ordered TiPtSi₀.₅Ge₀.₅ (P4̄m2, #115), 2/2 SL / DFT (PBE) / ρ: 9.275 g/cc / mean nearest-neighbour (NN) spacing: 2.564 angstrom / unit-cell edge length a: 4.202 angstrom / lattice constant c: 11.90 angstrom / Ge–neighbour distance averaged over the 4 closest atoms: 2.594 angstrom / Si–neighbour distance averaged over the 4 closest atoms: 2.555 angstrom
Pt₂PdFe (P4/mmm, #123) / DFT (LDA) / near-Fermi-level density of states (DOS, window half-width ≈ 0.4 eV): 1.186 states/eV per atom / spin polarization P close to the Fermi level: -42.09 % / largest atomic spin magnetic moment: 3.075 μB
PbSnSSe (P3m1, #156), 1/1 SL / DFT (PBE) / E_form: -0.43 eV per atom
WCs₂Br₃Cl₃ (R3̄m, #166), 2/2 SL / MACE-MPA-0 (machine-learned potential) / atomic volume: 36.0 Å^3/atom
NiAs-type chromium monotelluride / DFT (PBEsol) / unit-cell edge length a: 4.038 angstrom / lattice constant c: 5.931 angstrom / ρ: 7.123 g/cc / mean nearest-neighbour (NN) spacing: 2.763 angstrom / Cr–neighbour distance averaged over the 8 closest atoms: 2.813 angstrom [expt.: a = 3.96, c = 6.17 Å (NiAs type (B8), X-ray powder diffraction)]
Co₆VTa (Cmmm, #65), 1/1 SL / PW91 / near-Fermi-level density of states (DOS, window half-width ≈ 0.4 eV): 1.160 states/eV per atom / spin polarization P close to the Fermi level: -26.97 % / largest atomic spin magnetic moment: 0.973 μB
PtPdTi₂GeSi (P4̄m2, #115), 2/2 SL / PET-MAD-S 1.6+D3(BJ) (machine-learned potential) / atomic volume: 16.8 Å^3/atom
molybdenum ditelluride (MoTe₂), nanosheet, two monolayers stacked with a 180° twist, tellurium over hollow sites / GLLB-SC / calculated band gap E_g: 1.54 eV
MoTiS₄ (P6̄m2, #187) / GFN1-xTB (tight binding) (remark: doubtful: it relaxed to a cell whose proportions differ from the given one's by over 8%) / Voigt–Reuss–Hill shear modulus: 18.54 GPa / Young's modulus (Voigt–Reuss–Hill average): 49.95 GPa / elastic constant C11: 138.9 GPa / elastic constant C12: 49.66 GPa / elastic constant C13: 15.26 GPa / elastic constant C33: 80.84 GPa
ordered Ba₀.₅Sr₀.₅Hf₀.₅Zr₀.₅O₃ (R3̄m, #166), 2/2 SL / DFT (PBEsol) / calculated band gap E_g: 3.36 eV
2H-BaMnO3 (P63/mmc) / DFT (PBE) (remark: not the ground state) / largest atomic spin magnetic moment: 2.451 μB [expt.: ordered moment 1.31 μB (for Mn, 1.7 K, neutron powder diffraction)]
boron nitride (BN), nanosheet, parallel bilayer, N-on-N stacking / PBE+D2 / EA: 1.67 eV
ordered NiGe₀.₅Si₀.₅ (P2₁/m, #11) / DFT (LDA) / near-Fermi-level density of states (DOS, window half-width ≈ 0.4 eV): 0.314 states/eV per atom
silicon ditelluride (SiTe₂), nanosheet, bilayer, parallel stacking, Te above subsurface Te / DFT (PBEsol) / vacuum work function: 4.82 eV
platinum diselenide (PtSe₂), nanosheet, bilayer, parallel stacking, Se above subsurface Se / hybrid DFT (HSE06) / EA: 4.58 eV
potassium tetrafluoroaluminate (KAlF₄) (I4̄m2, #119) / DFT (r2SCAN) / atomic volume: 15.1 Å^3/atom [expt.: KAlF4 (P4/mbm): volume 13.05 Å³/atom (diffraction)]